Comparing methods with experiment: longitudinal speed of sound

### B1 AgBr
| source | value | notes |
|---|---|---|
| BLYP | 2.66 km/s | calculated |
| DFT (PBE) | 2.836 km/s | calculated |
| DFT (PBEsol) | 3.124 km/s | calculated |
| r²SCAN+D4 | 3.08 km/s | calculated |
| DFT-LDA | 3.34 km/s | calculated |
| vdW-DF-cx | 3.07 km/s | calculated |
| r2SCAN meta-GGA | 3.032 km/s | calculated |
| MS2 | 2.94 km/s | calculated |
| expt. | 2.9 km/s | - |
| expt. | 3.06 km/s | low temperature, LA phonon velocity near zone centre |

### alpha-quartz SiO2 (P3221)
| source | value | notes |
|---|---|---|
| PET-OMAD-S (machine-learned potential) | 5.857 km/s | calculated |
| DFT-LDA | 5.716 km/s | calculated |
| CHGNet 0.3.0 (machine-learned potential) | 6.283 km/s | calculated |
| DFT (PBEsol) | 5.649 km/s | calculated |
| PET-OMat-S (machine-learned potential) | 6.251 km/s | calculated |
| r2SCAN meta-GGA | 6.07 km/s | calculated |
| SevenNet-0 (machine-learned potential) | 6.088 km/s | calculated |
| DFT (PBE) | 5.949 km/s | calculated |
| expt. | 6.05 km/s | quartz |
| expt. | 5970 m/s, or 5.97 km/s | quartz, mean over crystal orientations |
| expt. | 5900 m/s, or 5.9 km/s | quartz |

### Bi12GeO20 (I23)
| source | value | notes |
|---|---|---|
| r2SCAN meta-GGA | 3.42 km/s | calculated |
| expt. | 3.42 km/s | 298 K |

### dhcp La (P63/mmc)
| source | value | notes |
|---|---|---|
| r2SCAN meta-GGA | 2.589 km/s | calculated |
| DFT (PBEsol) | 2.78 km/s | calculated |
| expt. | 2770 m/s, or 2.77 km/s | α |
| expt. | 2.69 km/s | - |
| expt. | 2.8 km/s | - |

### BaSO4 (Pnma)
| source | value | notes |
|---|---|---|
| r2SCAN meta-GGA | 4.38 km/s | calculated |
| expt. | 4.29 km/s | barite |
| expt. | 4.37 km/s | barite, isotropic polycrystalline average |
| expt. | 4.369 km/s | 295 K, Voigt-Reuss-Hill average of measured elastic constants |

### Mn2GeO4 (Pnma)
| source | value | notes |
|---|---|---|
| r²SCAN+U | 6.19 km/s | calculated |
| expt. | 6.1 km/s | polycrystal, 98.5% dense, ultrasonic pulse superposition |

### forsterite (Mg2SiO4)
| source | value | notes |
|---|---|---|
| r2SCAN meta-GGA | 8.68 km/s | calculated |
| expt. | 8.57 km/s | forsterite, 298 K, isotropic average from elastic moduli |
| expt. | 8.59 km/s | olivine |

### rock-salt SnTe (Fm-3m)
| source | value | notes |
|---|---|---|
| SevenNet-l3i5 (machine-learned potential) | 3.324 km/s | calculated |
| r2SCAN meta-GGA | 3.664 km/s | calculated |
| PET-OMat-S (machine-learned potential) | 3.321 km/s | calculated |
| rev-vdW-DF2 | 3.531 km/s | calculated |
| TPSS | 3.554 km/s | calculated |
| DFT (PBE) | 3.537 km/s | calculated |
| DFT-LDA | 3.748 km/s | calculated |
| DFT (PBEsol) | 3.673 km/s | calculated |
| expt. | 3250 m/s, or 3.25 km/s | ultrasonic pulse echo |
| expt. | 3005 m/s, or 3.005 km/s | - |